{"compound": "monoclinic CaLaMgTaO6", "space_group": "Pc", "system": "(010) surface", "method": "band alignment (HSE06, as a correction to r2SCAN+rVV10)", "minimum band offset relative to GaAs (HSE06) [eV]": 2.09, "HSE06 hole injection barrier from GaAs at the lowest-energy surface [eV]": 2.35, "HSE06 conduction band offset relative to GaAs for the most stable surface [eV]": 2.09}
{"compound": "cubic Hf2Ni21B6", "space_group": "Fm-3m", "system": "(311) surface, spin-restricted", "method": "PBEsol", "surface energy [J m⁻²]": 2.8}
{"compound": "cubic In3GaP4", "space_group": "P-43m", "method": "G0W0 from r2SCAN", "theoretical E_g (G0W0) [eV]": 1.68, "expt.": "In0.75Ga0.25P (P63mc): band gap = 1.6 eV (nanostructure, 10 K, photoluminescence assigned to band-to-band emission)"}
{"compound": "orthorhombic Au2(SeO3)2(SeO4)", "space_group": "Cmc21", "system": "Ru incorporated on the Se sublattice (Ru_{Se})", "method": "the study of a defect (r2SCAN+rVV10, along one configuration coordinate)", "defect emission linewidth (FWHM) at T = 300 K [eV]": 0.41, "total Huang-Rhys (HR) factor of the defect centre": 4.2}